- Al3 As1 Sb2 (I-4m2, tetragonal): r2SCAN+D3(BJ) lowest zone-center optical phonon frequency (negative if imaginary) 64.22 1/cm
- ordered Sn0.5Ge2.5N4 (R-3m, rhombohedral), biaxial ε∥ = -2.4%, (11-20) plane: MACE-MPA-0 (machine-learned potential) volume per atom 10 Å^3/atom
- Ag1 In1 (P-6m2, hexagonal), ε_[11-20] = +0.75%, uniaxial: DFT-PBE lowest zone-center optical phonon frequency (negative if imaginary) 64.50 1/cm
- La2CoAlO6 (P4/mmm): rSCAN (remark: doubtful) D(E) averaged from about 0.2 eV below to about 0.2 eV above EF 0.181 states/eV per atom, degree of spin polarisation around EF 58.87 %
- η2-AlCu (C2/m, monoclinic): DFT-PBE volume per atom 14 Å^3/atom; vs lab value: volume = 14.03 Å³/atom (diffraction)
- C2 N2 Nb1 Ti5 (C2, monoclinic), biaxial ε∥ = +2%, (001) plane: DFT-PBEsol volume per atom 12 Å^3/atom
- ordered Si0.5Ge0.5 (P2_1/m, monoclinic), biaxial ε∥ = -2%, (001) plane: GFN1-xTB (tight binding) (remark: without LO-TO splitting) ω_max(Γ) 461 1/cm; vs lab value: Si0.5Ge0.5 (diamond-type random alloy, Fd-3m): highest zone-centre phonon = 490 cm⁻¹ (film, 300 K, Raman scattering)
- Ge2 Te5 Ti2 (P-3m1, trigonal), biaxial ε∥ = +0.75%, (11-20) plane: rev-vdW-DF2 D(E) averaged from about 0.2 eV below to about 0.2 eV above EF 0.730 states/eV per atom, energy relative to the unstrained structure 0.715 meV per atom, average in-plane stress (σxx + σyy)/2 (tensile > 0) 0.621 GPa
- rhombohedral Ba2BiTaO6, ε_[1-100] = +2%, uniaxial: DFT-PBE (remark: doubtful: the cells may differ in a second way, such as a distortion that only some of them made, so their differences needn't come from the stated change) volume per atom 16 Å^3/atom
- Au1 F4 Sb1 (Cmmm, orthorhombic): rev-vdW-DF2 computed electronic band gap 0.5 eV
- AgAlTe2 (P-3m1), +1.5% biaxial strain in the (0001) plane: PET-OMat-S (machine-learned potential) (remark: without LO-TO splitting) ω_max(Γ) 259 1/cm
- CsCl-type PdMn, biaxial ε∥ = -1.5%, (110) plane: DFT-PBEsol volume per atom 14 Å^3/atom; vs lab value: unstrained PdMn (Pm-3m): volume = 15.63 Å³/atom (diffraction)